First-principles data

Task: estimate the DFT (PBEsol) result for tetragonal LaSi<sub>2</sub>TaO<sub>8</sub> (space group I-4m2) (at p = 7.5 GPa) (remark: without LO-TO splitting).
Answer: maximum zone-center phonon frequency (no LO-TO splitting) 1073 1/cm

Task: estimate the HSE06@PBE result for trigonal S (space group P3<sub>1</sub>21).
Answer: calculated minimum direct band gap 3.681 eV

Q: What does DFT (PBEsol) give for tetragonal Ir<sub>2</sub>Pd (space group I4/mmm) (ε<sub>biax</sub> = +1.6% in the (001) plane)?
A: The cell volume per atom is 14.5 Å³/atom.

Task: estimate the r2SCAN+D4 result for B2 MgAg (space group Pm-3m).
Answer: cell volume per atom 17.8 Å³/atom
Experiment gives MgAg (Pm-3m) a volume of 18.16 Å³/atom (diffraction).

Q: What does GFN1-xTB (tight binding) give for fluorite-type NiSi<sub>2</sub> (at p = 9 GPa)?
A: The cell volume per atom is 13.9 Å³/atom.
Experimentally, NiSi2 (Fm-3m) at ambient pressure has a volume of 13.17 Å³/atom (diffraction).

Q: What does WC give for TaWN2 (space group P3m1) (-1% uniaxial strain along [0001])?
A: The density of states N(E) averaged over approximately E<sub>F</sub> ± 0.2 eV is 0.719 states/eV per atom and the mean Fermi velocity ⟨v<sub>F</sub>⟩ is 2.893 10⁵ m/s.

Q: What does DFT (PBEsol) give for tetragonal Lu<sub>2</sub>YAlO<sub>6</sub> (space group I4/m) (keeping the Lu<sub>2</sub>ScAlO<sub>6</sub> lattice)?
A: The average nearest-neighbor distance is 1.934 Å and the mean Y-site bond distance (CN = 6) is 2.099 Å.

Q: What does rev-vdW-DF2 give for tetragonal MgSnS<sub>2</sub> (space group P4mm)?
A: The m<sub>e</sub>* is 0.36 m₀.

Q: What does PET-OMat-S (machine-learned potential) give for rhombohedral TaSi<sub>6</sub>C<sub>7</sub> (space group R3m)?
A: The Voigt–Reuss–Hill shear modulus is 130.2 GPa, the E<sub>VRH</sub> is 322.0 GPa, the c<sub>11</sub> is 426.8 GPa, the c<sub>12</sub> is 94.44 GPa, the c<sub>13</sub> is 77.63 GPa and the c<sub>33</sub> is 478.2 GPa.

Task: estimate the HSEsol result for a sheet of HfSnTe4.
Answer: calculated energy gap 0.00 eV

Q: What does r2SCAN+rVV10 give for In3GaSe3S (space group P3m1) (remark: doubtful: it includes the strain energy of another functional's geometry)?
A: The E<sub>form</sub> is -0.66 eV per atom.

Q: What does PBE0@PBE give for MgH2MoO5 (space group P-1) (+1% uniaxial strain along [001])?
A: The calculated minimum direct band gap is 6.681 eV.

Task: estimate the SCAN result for Al3AsSb2 (space group Cm).
Answer: m<sub>e</sub>* 0.12 m₀

Task: estimate the DFT (PBE) result for monoclinic PbGeSi<sub>2</sub>O<sub>8</sub> (space group C2) (remark: doubtful: it includes the strain energy of another functional's geometry).
Answer: E<sub>form</sub> -1.91 eV per atom

Q: What does GW (G₀W₀@PBE) give for 4H-SiC (space group P63mc) (+2% biaxial strain in the (0001) plane)?
A: The calculated minimum direct band gap is 4.215 eV.
When unstrained SiC (cubic, F-43m) is measured, the smallest direct gap is 6.0 eV (300 K).

Task: estimate the DFT (LDA) result for Se (space group Pbam).
Answer: density of states N(E) averaged over approximately E<sub>F</sub> ± 0.2 eV 0.474 states/eV per atom and mean Fermi velocity ⟨v<sub>F</sub>⟩ 10.24 10⁵ m/s

Task: estimate the DFT (PBE) result for orthorhombic NaLiC<sub>2</sub> (space group Imm2).
Answer: cell volume per atom 15.4 Å³/atom

Task: estimate the rSCAN result for orthorhombic AlNbO<sub>4</sub> (space group Cmmm) (ε<sub>biax</sub> = -1% in the (001) plane).
Answer: m<sub>e</sub>* 0.92 m₀

Task: estimate the DFT (PBE) result for trigonal ReSTe (space group P3m1).
Answer: density of states N(E) averaged over approximately E<sub>F</sub> ± 0.4 eV 0.707 states/eV per atom

Task: estimate the PET-MAD-S 1.6 (machine-learned potential) result for tetragonal SrSnSe<sub>2</sub> (space group P4/mmm).
Answer: relative energy vs. R-3m ordering -45.96 meV atom⁻¹

Q: What does HSE06@PBE give for monoclinic HfZrO<sub>4</sub> (space group P2<sub>1</sub>) (ε<sub>biax</sub> = -1.2% in the (001) plane)?
A: The calculated energy gap is 6.12 eV.

Task: estimate the PBE+D3(BJ) result for As3InS3Se3 (space group R3m).
Answer: density ρ 5.162 g/cm^3, average nearest-neighbor distance 2.606 Å, lattice parameter along the a axis 3.746 Å, cell length c 53.42 Å and mean As-site bond distance (CN = 6) 2.659 Å

Q: What does DFT (PBEsol) give for rhombohedral Hf<sub>2</sub>Ti<sub>2</sub>C<sub>3</sub>N (space group R3m)?
A: The cell volume per atom is 11.0 Å³/atom.

Task: estimate the DFT (PBE) result for orthorhombic Hf<sub>3</sub>SnO<sub>8</sub> (space group Pmm2).
Answer: lattice parameter along the a axis 3.572 Å, b-axis lattice constant 7.239 Å, cell length c 5.313 Å, density ρ 9.455 g/cm^3 and average nearest-neighbor distance 2.048 Å

Q: What does DFT (r2SCAN) give for a two-dimensional crystal of CdI<sub>2</sub>?
A: The CBM depth below vacuum is 3.77 eV.

Q: What does DFT (PBEsol) give for monoclinic Cd<sub>2</sub>Zn<sub>2</sub>SSe<sub>3</sub> (space group Pm)?
A: The E<sub>form</sub> is -0.62 eV per atom.

Task: estimate the PBE+U result for orthorhombic EuRhIn (space group Pnma).
Answer: E<sub>form</sub> -0.50 eV per atom

Task: estimate the r2SCAN+rVV10 result for AlB2-type ThAl<sub>2</sub>.
Answer: density of states N(E) averaged over approximately E<sub>F</sub> ± 0.2 eV 0.200 states/eV per atom and mean Fermi velocity ⟨v<sub>F</sub>⟩ 4.471 10⁵ m/s

Task: estimate the DFT (PBEsol) result for trigonal Sc<sub>2</sub>InGaO<sub>6</sub> (space group P-3m1) (remark: without LO-TO splitting).
Answer: maximum zone-center phonon frequency (no LO-TO splitting) 655 1/cm

Q: What does DFT (r2SCAN) give for CsCl-type CsAu?
A: The lattice parameter along the a axis is 4.281 Å, the density ρ is 6.982 g/cm^3, the average nearest-neighbor distance is 3.707 Å, the minimum first-shell coordination distance d<sub>min</sub> of Au is 3.707 Å and the d<sub>max</sub> from Au to its first coordination shell is 3.707 Å.
Experiment gives CsAu (Pm-3m) a = 4.262 Å (diffraction) and a density of 7.065 g/cm³ (CsCl type).

Task: estimate the DFT (PBE) result for rhombohedral Al<sub>2</sub>NP (space group R3m) (-2.25% [0001] uniaxial strain) (remark: without LO-TO splitting).
Answer: maximum zone-center phonon frequency (no LO-TO splitting) 656 1/cm

Q: What does DFT (PBEsol) give for orthorhombic RbBF<sub>4</sub> (space group Cmcm)?
A: The Voigt–Reuss–Hill shear modulus is 5.56 GPa, the E<sub>VRH</sub> is 14.77 GPa, the Poisson's ratio ν<sub>H</sub> in the Hill approximation is 0.330, the longitudinal sound velocity v<sub>l</sub> (polycrystalline) is 2.884 km/s and the polycrystalline transverse sound velocity is 1.454 km/s.